Computed values

crystal	symmetry	case	functional	remark	result	lab value
La2GeCN4F2	#12	-	DFT (r2SCAN)	-	volume 15 Å³ per atom	-
MgTe	#160	-	r²SCAN-L	-	volume 33 Å³ per atom	MgTe (P63mc): volume 32.42 Å³/atom (diffraction)
Mo2GaC	#160	-	optPBE-vdW	-	formation energy -0.1 eV per atom	-
ordered MnSe0.125Te0.875	#156	lattice parameters set to Zn8SeTe7 values	DFT (PBEsol)	-	magnetic moment 2.4 μB per atom	-
ordered In0.8Ga0.2As0.4P0.6	#160	-	PET-OMat-S (machine-learned potential)	-	elastic constant C44 26.58 GPa; Poisson's ratio (Hill average) 0.272; Vickers hardness (empirical estimate) 4.484 GPa; longitudinal speed of sound in a polycrystal 4.434 km/s; transverse speed of sound in a polycrystal 2.481 km/s; elastic Debye temperature 275.6 K	-
Pb4CaTe5	#139	-	PET-OMat-S (machine-learned potential)	-	volume 35 Å³ per atom	-
ordered Mg0.2Hg0.8Te	#119	-	DFT (r2SCAN)	-	density 6.918 g/cm³; mean distance to the nearest neighbour 2.831 Å; lattice constant a 4.652 Å; lattice constant c 32.50 Å; mean distance from the Te site to its 4 nearest neighbours 2.837 Å	-
MgAg2GeSe4	#82	-	DFT (PBEsol)	-	formation energy -0.4 eV per atom	-
Cd2Zn	C2/m	on the lattice of Au2Zn	DFT (PBEsol)	-	lowest optical phonon at the zone centre (negative if imaginary) 104.6 cm⁻¹	-
Sn3Ge3Se2S2Te2	Cm	-	PET-OMAD-S (machine-learned potential)	-	shear modulus (Hill average) 20.14 GPa; Young's modulus (Hill average) 51.71 GPa; highest zone-centre vibration of the computed cell 209.3 cm⁻¹; energy of mixing from Sn3Ge3Se4Te2 and Sn3Ge3S4Te2 in the Cm structure -2.705 meV/atom; Poisson's ratio (Hill average) 0.284; longitudinal speed of sound in a polycrystal 3.375 km/s	-
InAu2AsTe4	#1	-	DFT (r2SCAN)	-	bulk modulus 18 GPa	-
Si4C3Ge	#215	(001)-plane biaxial strain: +3%, cell clamped out of plane	DFT (PBEsol)	doubtful: the k-mesh, or the interpolation on it, may be too coarse	density of states within about 0.2 eV of the Fermi level 0.138 states/eV per atom	-